potassium lutetium fluoride (KLu2F7) [Cmmm] by DFT-HSE06 -> calculated E_g 8.64 eV
beta-AgI [P63mc] by DFT-r2SCAN (remark: without LO-TO splitting) -> top zone-centre optical mode 116 cm⁻¹ [experiment: AgI (P63mc): highest zone-centre phonon = 112 cm⁻¹ (nanostructure, Raman scattering)]
scandium beryllium boride (ScBeB4) [Cmmm] by DFT-r2SCAN -> magnetization M 0.00 Bohr magnetons per atom
tetragonal BaO2 [I4/mmm] by DFT-HSE06 (remark: without LO-TO splitting) -> top zone-centre optical mode 960 cm⁻¹ [experiment: highest zone-centre phonon = 843 cm⁻¹ (powder, Raman)]
Zr2SnN [P63/mmc], wavelength: 633, thickness: 10 by r²SCAN+rVV10, from the optical spectrum -> intraband plasma energy ħω_p 5.42 eV
lutetium bismuth molybdenum oxide (LuBiMoO6) [Pca21] by DFT-PBEsol -> e_33,max 1.92 C/m2, maximum longitudinal piezoelectric strain coefficient 15.5 pC/N, maximum piezoelectric voltage constant g_33 69.4 mV m/N, largest shear piezoelectric strain constant 29.5 pC/N, hydrostatic piezoelectric coefficient d_h 14.0 pC/N, maximum thickness-mode coupling k_t² for longitudinal bulk acoustic waves 11.4 %
intermetallic Tc4Ru [P-3m1] by r²SCAN+rVV10 -> E_form 0.04 eV atom⁻¹
NaSbF6 [P312] by DFT-PBEsol -> e_33,max 0.03 C/m2, maximum longitudinal piezoelectric strain coefficient 6.2 pC/N, maximum piezoelectric voltage constant g_33 164.8 mV m/N, largest shear piezoelectric strain constant 15.4 pC/N, hydrostatic piezoelectric coefficient d_h 0.0 pC/N, maximum thickness-mode coupling k_t² for longitudinal bulk acoustic waves 0.1 %
NaBaLaI3Br3 [P-6] by r²SCAN+rVV10 -> volume per atom 33.1 Å³ per atom
strontium manganese nitride (SrMn2N2) [P-3m1] by DFT-HSE06 -> calculated E_g 1.18 eV
Sr3Au2O6 [Amm2] by DFT-r2SCAN -> volume per atom 16.6 Å³ per atom
scandium indium bromide (ScInBr6) [R3] by DFT-HSE06 -> calculated minimum vertical gap between the valence and conduction bands 3.78 eV
Li4MnZr2I12 [P-31m] by r²SCAN+rVV10 -> maximum magnetic moment on an individual atom 4.38 μB, volume magnetization μ_0M 0.00 T, energy advantage of parallel spin alignment over the best alternative arrangement -2 meV per magnetic atom
Nb2GeB2 [P-6m2] by anisotropic Eliashberg theory in PBEsol -> superconducting critical temperature T_c (anisotropic Migdal–Eliashberg) 0.3 K
Sr2ICl3 [Pn-3m] by DFT-r2SCAN -> electronic dielectric constant 3.01
intermetallic TiTcCo [Ima2] by DFT-r2SCAN -> volume per atom 13.4 Å³ per atom
LiSc3O4 [Pm-3m] by DFT-PBEsol -> magnetization M 0.00 Bohr magnetons per atom
sodium palladium hydride (NaPdH3) [Pm-3m] by DFT-r2SCAN -> electrical resistivity due to phonon scattering at room temperature in the direction of highest conductivity, calculated with r²SCAN 2.27 μΩ cm, ratio of the largest to the smallest principal resistivity calculated with r2SCAN 1, Ziman resistivity ρ_e-ph at T = 77 K 0.10 μΩ cm, phonon-limited temperature coefficient of resistivity α (r2SCAN, 300 K) 0.88 % per K, Drude relaxation time at room temperature (r2SCAN) 46.2 fs, r2SCAN plasma frequency 6.84 eV
RbNaSiO3 [Pc] by DFT-PBEsol -> E_form -2.34 eV atom⁻¹
rubidium thallium bismuth sulfide (RbTlBi2S4) [P2/m] by DFT-r2SCAN -> largest effective mass of either carrier type along any direction 0.55 mₑ
spinel ZnGa2O4 by DFT-r2SCAN -> hole effective mass in the heaviest direction 2.07 mₑ, separation ΔE between the top valence band and the next lower band at the hole band edge 0.37 eV, smallest splitting between the lowest and next conduction bands near the conduction band minimum 3.52 eV, smallest separation ΔE_min to the next band for near-edge hole states 0.00 eV
calcium copper zinc phosphide (Ca2CuZn2P3) [P63/mmc] by r²SCAN+rVV10 with independent particles and HSE06's gap, where absorption reaches 1 per μm (remark: by direct transitions alone, 1.45 eV above the indirect gap) -> photon energy at which the absorption coefficient reaches 1 μm⁻¹ 2.33 eV
TlTe [R-3m] by r²SCAN with spin-orbit coupling -> E_inv (r2SCAN, negative for inverted bands) -0.72 eV
LiAsTe2 [Cc] by DFT-HSE06 -> calculated E_g 0.63 eV